LiRbS (F-43m)
functional: PBEsol
atomic volume: 28.7 Å^3/atom
measured: LiRbS (P4/nmm): volume 23.67 Å³/atom (diffraction)

CdSr2Se2F2 (P-4m2)
functional: r2SCAN
atomic volume: 22.3 Å^3/atom

AlInMgO4 (R3m), [0001] axis strained uniaxially by +3%
functional: r2SCAN
atomic volume: 11.3 Å^3/atom

2H-tungsten telluride (P63/mmc)
functional: LDA
atomic volume: 24.2 Å^3/atom

SnAl2MgO6 (R3), (0001) biaxial strain, ε = +1%
functional: MACE-MPA-0 (machine-learned potential)
atomic volume: 10.2 Å^3/atom

AuAg3Se2 (R32)
functional: r²SCAN+SOC
atomic volume: 22.3 Å^3/atom
measured: AuAg3Se2 (I4132): volume 20.62 Å³/atom (diffraction)

Mo2ZrC (P63/mmc)
functional: r2SCAN
atomic volume: 15.0 Å^3/atom

CuCaGe (P63/mmc)
functional: SevenNet-0 (machine-learned potential)
remark: doubtful: it relaxed to a cell whose proportions differ from the given one's by over 8%
atomic volume: 21.1 Å^3/atom
measured: CuCaGe (Pna21): volume 19.46 Å³/atom (diffraction)

GaTa3 (Pm-3n)
functional: HISS
atomic volume: 17.1 Å^3/atom

Hf3VC4 (Pmmm)
functional: PET-OMat-S (machine-learned potential)
atomic volume: 11.7 Å^3/atom

MgSrC2O6 (R-3)
functional: MACE-MPA-0 (machine-learned potential)
atomic volume: 11.9 Å^3/atom

In3Ru (P42/mnm), [110] axis strained uniaxially by +0.8%
functional: r2SCAN
atomic volume: 22.6 Å^3/atom